Calculated properties

Compound & Symmetry & Case & observed & Functional & Remark & Result \\
\hline
orthorhombic ordered Sn$_{0.5}$Ge$_{0.4}$Si$_{0.1}$ & Imm2 & at 2 GPa & - & r²SCAN & - & distance from Sn to its farthest first-shell neighbor 2.749 angstrom; relative volume variation -3.309 % \\
Na2HfSeO6 & R-3 & - & - & HSE & - & density 6.109 g cm⁻³; average nearest-neighbour interatomic distance 1.926 angstrom; cell length a 5.353 angstrom; c-axis lattice parameter 13.13 angstrom; ⟨d⟩ from the Se site to its 6 NNs 1.777 angstrom \\
AgAlS2 & P3m1 & -0.75% biaxial strain in the (11-20) plane & unstrained AgAlS2 (chalcopyrite, I-42d): band gap 3.13 eV & HSE & - & calculated lowest direct band-gap energy E$_{dir}$ 3.226 eV \\
Zn2AsBr & I-42d & - & - & vdW-DF-C09 & - & CBM effective mass 0.11 m_e \\
orthorhombic lutetium niobate & Pban & - & - & HSE & - & cell volume per atom 11.7 A^3/atom \\
Rb2YScSe4 & P2/m & +2.4% uniaxial strain along [001] & - & GW (G0W0 from PBEsol) & - & calculated E$_{gap}$ 2.97 eV \\
cubic W$_5$Cr$_3$ & Im-3m & - & - & r2SCAN+rVV10 & - & ΔH$_f$ 0.15 eV atom⁻¹ \\
monoclinic Sn$_2$Ge$_2$Se$_2$STe & Pm & - & - & r2SCAN+rVV10 & - & cell volume per atom 26.4 A^3/atom \\
trigonal mercury selenide & P3$_2$21 & uniaxially strained by -2.25% along [1-100], zero transverse strain & - & r²SCAN & - & energy relative to the unstrained structure 1.268 meV atom⁻¹; uniaxial stress (tension positive) -0.683 GPa \\
hexagonal Ti$_2$GeN & P6$_3$/mmc & - & - & WC & - & cell volume per atom 12.7 A^3/atom \\
trigonal AgYSeS & P3m1 & +1% isotropic strain within the (0001) plane & - & r²SCAN & without LO-TO splitting & highest optical phonon frequency at Γ 320 cm^-1 \\
VS & P-6m2 & - & VS (P63/mmc): volume 14.21 Å³/atom (diffraction) & r2SCAN-L & - & cell volume per atom 13.3 A^3/atom \\
rhombohedral cadmium metastannate & R-3c & - & - & r2SCAN+rVV10 & - & ΔH$_f$ -1.69 eV atom⁻¹ \\
trigonal BiVBaO$_6$ & P312 & - & - & HSE & - & ΔH$_f$ -1.89 eV atom⁻¹ \\
stannite copper cadmium tin selenide & I-42m & - & band gap 0.96 eV & LC-ωPBE & - & calculated E$_{gap}$ 4.86 eV \\
CsRb2Au3 & P4/mmm & - & - & PET-OMat-S (machine-learned potential) & - & B$_0$ 12 GPa \\
monoclinic Rb$_3$BAs$_2$ & C2/c & - & - & GW (G0W0 from PBEsol) & - & calculated lowest direct band-gap energy E$_{dir}$ 2.773 eV \\
beta-Ga2Se3 & Cc & +4.5% biaxial strain in the (010) plane & unstrained Ga2Se3 (β, Cc): band gap 1.98 eV (300 K, electrical) & DD-RSH-CAM & - & calculated lowest direct band-gap energy E$_{dir}$ 2.175 eV \\
trigonal Hg$_2$Cd$_3$MgS$_6$ & P3m1 & +0.8% uniaxial strain parallel to [11-20] & - & SevenNet-l3i5+D3(BJ) (machine-learned potential) & - & cell volume per atom 25.1 A^3/atom \\
trigonal Zn$_3$Hg$_4$CdTe$_8$ & P3m1 & - & - & r²SCAN & - & ΔH$_f$ -0.35 eV atom⁻¹ \\
orthorhombic PdRb$_2$Se$_2$ & Immm & - & - & DSH+SOC & - & calculated E$_{gap}$ 2.35 eV \\
monoclinic Cd$_3$Ca$_2$Se$_4$Te & Cm & +2.25% uniaxial strain parallel to [100] & - & r²SCAN & - & calculated E$_{gap}$ 0.99 eV \\
cubic CuSnGe & F-43m & - & - & GGA-PBEsol & - & arithmetic mean of the Voigt and Reuss shear moduli 5.85 GPa; Hill-averaged Young's modulus 17.16 GPa; elastic tensor component C$_{11}$ 118.2 GPa; elastic tensor component C$_{12}$ 65.85 GPa; elastic tensor component C$_{44}$ 0.55 GPa; ν (Hill average) 0.466 \\
tetragonal AgLi$_3$I$_4$ & I-42m & - & - & SevenNet-0 (machine-learned potential) & without LO-TO splitting & highest optical phonon frequency at Γ 273 cm^-1 \\
cubic IrAsTe & P2$_1$3 & - & - & PET-OMAD-S (machine-learned potential) & - & aggregate compressional wave velocity V$_P$ 4.766 km/s; aggregate shear-wave velocity V$_S$ 2.722 km/s; elastic Debye temperature θ$_D$ 333.5 K \\
hexagonal AlIn$_2$N$_3$ & P6$_3$mc & - & - & TASK & - & calculated lowest direct band-gap energy E$_{dir}$ 1.399 eV \\
MgAu4Sn & F-43m & - & - & WC & - & density of states within about 0.2 eV of the Fermi energy 0.357 states/eV per atom \\
δ-Al$_3$Pd$_2$ & - & - & - & HSE & - & cell volume per atom 15.9 A^3/atom \\
tetragonal ordered In$_{0.2}$Ga$_{0.8}$As & I-4 & - & - & PBEsol+D3 & doubtful: it includes the strain energy of another functional's geometry & ΔH$_f$ -0.30 eV atom⁻¹ \\
Ag4BC & P4/mmm & - & - & r²SCAN & - & ΔH$_f$ 1.15 eV atom⁻¹ \\
cubic PdLaP & F-43m & - & - & GGA-PBEsol & - & harmonic average of the effective mass of holes over crystal directions 0.213 m_e; elastic tensor component C$_{11}$ 148.1 GPa; elastic tensor component C$_{12}$ 76.78 GPa; elastic tensor component C$_{44}$ 0.04 GPa \\
rock-salt titanium nitride & - & -1.2% isotropic strain within the (111) plane & - & r2SCAN-L & - & density of states within about 0.2 eV of the Fermi energy 0.425 states/eV per atom; avg. Fermi velocity v$_F$ 6.891 10⁵ m/s; energy relative to the unstrained structure 5.150 meV atom⁻¹; mean in-plane normal stress in the tension-positive convention -7.200 GPa \\